First-principles data

With HSE06@PBE, we obtain for SrCaPt3O8 (No. 160) (uniaxially strained by -0.8% along [11-20]) (remark: doubtful: the k-points may have missed a band edge, or a crossing of bands) a computed energy band gap of 2.5 eV. With GGA-PBEsol, we obtain for LiMgN (No. 131) a computed energy band gap of 2.1 eV. In the lab, LiMgN (alloy, Fm-3m) shows a band gap of 3.3 eV. With r²SCAN, we obtain for calcite-type SrCO3 a computed energy band gap of 5.3 eV. Calculations on NaLiSb2Se4 (No. 25) (+2% uniaxial deformation along [001], cell otherwise fixed) with r²SCAN yield a computed energy band gap of 0.4 eV. With r²SCAN, we obtain for Si3C2Ge (No. 156) a density of states within about 0.2 eV of the Fermi energy of 0.202 states/eV per atom. Calculations on C15 CaAl2 (pressurized to 2 GPa) with PBE+D4 yield a density of states within about 0.2 eV of the Fermi energy of 0.439 states/eV per atom. Calculations on Sc2AlN3 (No. 164) (P3m1-ordered, unlike-pair fraction 17%) with GGA-PBEsol yield a total energy with respect to the P-3m1 configuration with 33% unlike-atom pairs of 2.524 meV atom⁻¹. With PET-OMat-S (machine-learned potential), we obtain for cubic Ag2O (No. 224) (+1.6% uniaxial deformation along [110], cell otherwise fixed) (remark: without LO-TO splitting) an ω_max(Γ) of 501 cm-1. Experiment gives unstrained Ag2O (Pn-3m) a highest zone-centre phonon of 540 cm⁻¹ (powder, 300 K, far-infrared absorption). Calculations on alpha-SnO (biaxially strained by +3% in the (001) plane, cell otherwise fixed) with DFT-LDA (remark: without LO-TO splitting) yield an ω_max(Γ) of 414 cm-1. Calculations on NiSi2 (No. 225) (pressurized to 3 GPa) with PET-MAD-S 1.6 (machine-learned potential) yield a V/N of 13 Å3/atom. In the lab, NiSi2 (Fm-3m) at ambient pressure shows a volume of 13.17 Å³/atom (diffraction). Calculations on CdZnO2 (No. 156) with DFT-LDA yield a V/N of 13 Å3/atom. Calculations on S (No. 152) with PBE+D3+SOC (remark: doubtful: it relaxed to a cell whose proportions differ from the given one's by over 8%) yield a lowest zone-center optical phonon frequency (negative if imaginary) of 120.3 cm-1. With rev-vdW-DF2, we obtain for BiTaAs2Cl2 (No. 187) a computed energy band gap of 0.0 eV. With rSCAN, we obtain for AlB2 (P6/mmm) (+0.75% biaxial strain in the (10-10) plane) a density of states within about 0.2 eV of the Fermi energy of 0.118 states/eV per atom, a strain energy of 1.342 meV atom⁻¹ and an average in-plane stress (tensile positive) of 3.591 GPa. Calculations on Sr2TiMnTe6 (No. 164) with GGA-PBE yield a magnetic moment per atom of 0.3 Bohr magnetons per atom. With GGA-PBEsol, we obtain for InGa2Sb3 (No. 44) (under biaxial strain of -2% in the (001) plane) a unit cell dimension a of 4.328 Å, a lattice parameter b of 12.99 Å, a lattice parameter c of 6.371 Å, a density ρ of 5.746 g/cm^3, a mean nearest-neighbour distance of 2.655 Å and a shortest Sb–neighbor distance in the first coordination shell of 2.628 Å. Calculations on MgRuO3 (No. 148) (fixed MgFeO3 cell) with DFT-LDA yield a magnetic moment per atom of 0.0 Bohr magnetons per atom. Calculations on Pb3SSe2 (Immm) with PET-MAD-S 1.6 (machine-learned potential) yield a V/N of 29 Å3/atom. With PET-OMAD-S (machine-learned potential), we obtain for Ga4BAs5 (No. 160) a ΔEf of -0.1 eV atom⁻¹. Calculations on GaAl2As3 (No. 44) (-3.6% uniaxial deformation along [100], cell otherwise fixed) with optB88-vdW (remark: doubtful) yield a conduction-band effective mass of 0.32 mₑ. With PET-OMAD-S (machine-learned potential), we obtain for chalcopyrite AgGaS2 (under biaxial strain of -1% in the (001) plane) a V/N of 21 Å3/atom. As measured, unstrained AgGaS2 (I-42d) has a volume of 21.30 Å³/atom (diffraction). Calculations on CaIn2 (P63/mmc) with r²SCAN yield a V/N of 27 Å3/atom. With revTPSS, we obtain for Si3GeN4SeO (P1) (+1.5% biaxial strain in the (100) plane, other dimensions held) (remark: doubtful) a reciprocal of the direction-averaged inverse hole effective mass of 3.407 mₑ. Calculations on SnSiO4 (P21) (+5.4% shear strain between [100] and [010]) with GGA-PBEsol yield a mean nearest-neighbour distance of 1.745 Å, a shortest Sn–neighbor distance in the first coordination shell of 1.937 Å and a longest center-to-vertex distance in the Sn coordination polyhedron of 2.184 Å. With GW (G0W0 from PBE), we obtain for YScGaN3 (I4mm) a computed energy band gap of 1.3 eV. Calculations on Mg4SSeTe2 (No. 38) with PET-OMAD-S (machine-learned potential) yield a V/N of 28 Å3/atom. Calculations on W2Mo2SeTe7 (No. 156) with rev-vdW-DF2 yield a V/N of 25 Å3/atom. With GGA-PBEsol, we obtain for B3PAsSb (No. 156) an elastic stiffness coefficient c13 of 43.12 GPa, an elastic stiffness coefficient c33 of 327.0 GPa, an elastic stiffness coefficient c44 of 103.0 GPa, a ν_VRH of 0.165, an empirically predicted hardness HV of 17.26 GPa and a polycrystalline longitudinal sound velocity of 7.533 km s⁻¹. With PBEsol+U, we obtain for Co2CO (P-6m2) (remark: doubtful) a V/N of 8 Å3/atom. With r²SCAN, we obtain for KCu2TaSe4 (No. 40) (under biaxial strain of -1% in the (010) plane) a computed energy band gap of 1.8 eV. With PBE+SOC, we obtain for NiAs (No. 216) a density of states within about 0.2 eV of the Fermi energy of 0.832 states/eV per atom. Calculations on LaSnAlTiO6 (F-43m) (-3.6% uniaxial strain along [001]) with GGA-PBEsol yield a density ρ of 6.373 g/cm^3, a mean nearest-neighbour distance of 2.039 Å, a shortest Sn–neighbor distance in the first coordination shell of 2.683 Å, a longest center-to-vertex distance in the Sn coordination polyhedron of 2.746 Å and a strain averaged over the two transverse directions of 1.141 %.